Compound & Space group & Case & expt. & Functional & Remark & Result \\
\hline
hexagonal AuCu₂ & No. 194 & neutral Cu vacancy (V_Cu) (6-fold site), 36-atom cell & - & GGA-PBEsol & - & density of states within about 0.4 eV of the Fermi level 0.322 states/eV per atom \\
orthorhombic TaIrSi & No. 62 & Zr incorporated on the Ta sublattice (Zr_Ta), 1 in 8 & - & TM & - & density of states within about 0.4 eV of the Fermi level 0.347 states/eV per atom \\
ScGe & - & film with its surfaces parallel to the (001) planes, about 10 Å thick, with Zr for the outermost Sc & - & r²SCAN & - & density of states within about 0.2 eV of the Fermi level 0.426 states/eV per atom \\
tetragonal ordered CdSe₀.₈Te₀.₂ & No. 82 & neutral Te interstitial (Teᵢ), 30-atom cell & CdSe0.8Te0.2 (alloy, P63mc): band gap = 1.56 eV (film, optical absorption) & DD-r2SCANH+SOC & - & calculated widest gap near the Fermi level 1.453 eV; calculated gap between filled and empty levels 1.453 eV \\
rhombohedral InGaNAs(11-20) & No. 160 & 7.4 Å film & - & GGA-PBEsol & - & electron affinity 4.50 eV \\
hexagonal CrN₂ & No. 194 & W incorporated on the Cr sublattice (W_Cr), 1 in 18 & - & GGA-PBEsol & - & substitution energy 0.73 eV \\
palmierite-type Ba₃Nb₂O₈ & - & Ir incorporated on the Nb sublattice (Ir_Nb), 1 in 4 & - & PET-MAD-S 1.6 (machine-learned potential) & - & substitution energy 9.54 eV \\
monoclinic ordered W₀.₅Mo₀.₅SeTe & No. 8 & 2D sheet, 2 layers & - & optB88-vdW & - & electron affinity 3.89 eV \\
V2MoRu3 & P4/mmm & (110) surface, 8.2 Å film & - & LDA & - & density of states within about 0.2 eV of the Fermi level 1.072 states/eV per atom \\
orthorhombic La₂Pt₄CuSi₃ & No. 21 & - & - & GGA-PBEsol & - & density of states within about 0.4 eV of the Fermi level 0.531 states/eV per atom \\
tetragonal Fe₅Co₂Pt₂Ni(110) & No. 99 & 5.7 Å film & - & HSE06 & - & net moment 2.14 μB/atom \\
hexagonal NbW₂C₃ & No. 187 & B incorporated on the C sublattice (B_C) (next to 6 W), 1 in 12 & - & PET-MAD-S 1.6 (machine-learned potential) & - & substitution energy 0.31 eV \\
cubic Sr₂RuAlO₆ & No. 225 & Na incorporated on the Sr sublattice (Na_Sr), 1 in 8 & - & HSE06 & not the ground state; doubtful: it includes the strain energy of another functional's geometry & substitution energy 5.08 eV \\
beta-Al₂TiO₅ & No. 63 & Mn incorporated on the Ti sublattice (Mn_Ti), 1 in 6 & - & r2SCAN+rVV10 & - & net spin moment of the cell 3 μB; largest spin moment on one atom 2.550 μB \\
1T-TiTe2 & P-3m1 & Bi substituting for Ti, 1 in 9 & - & v2-sregTM & - & density of states within about 0.4 eV of the Fermi level 0.465 states/eV per atom \\
In2SeS & Pmn21 & (110) surface, 11.4 Å film & - & HSE06 & - & electron affinity 4.66 eV \\
CaTiO3 & R-3 & N substituting for O, 1 in 24 & - & GGA-PBEsol & - & net spin moment of the cell 1 μB; largest spin moment on one atom 0.590 μB \\
sphalerite (ZnS) & - & B substituting for Zn, 1 of 27 replaced & - & r²SCAN & doubtful & substitution energy 3.92 eV \\
tetragonal Pd₉Cu₂Bi & No. 123 & neutral Pd vacancy (V_Pd) (site 3 of 4), 24-atom cell, from the pure elements & - & r2SCAN+D3(BJ) & - & defect formation energy 1.32 eV \\
trigonal ordered Sn₀.₄₃₇₅Ge₀.₃₇₅Si₀.₁₈₇₅ & No. 156 & neutral Sn vacancy (V_Sn) (site 6 of 7), 48-atom cell & - & r²SCAN & - & mean outward shift of the defect site's first shell of neighbours -0.552 Å; largest shift of a host atom 0.578 Å \\
monoclinic TiAl₆(100) & No. 12 & 9.5 Å film & - & WC & doubtful: it includes the strain energy of another functional's geometry & surface energy 1.13 J/m2 \\
cubic MoCoGa & No. 216 & - & - & PBEsol+DMFT & - & largest lasting moment of a d shell in the paramagnet 0.076 μB; largest instantaneous moment of a d shell 1.784 μB \\
monoclinic Sc₂BiSbTe₆ & No. 6 & 2D sheet, 2 layers & - & r2SCAN+rVV10 & doubtful & electron affinity 5.91 eV \\
baryte (BaSO₄) & - & (001) surface plane, 7.1 Å film & - & r2SCAN+D3(BJ)-ATM & - & surface energy 0.49 J/m2 \\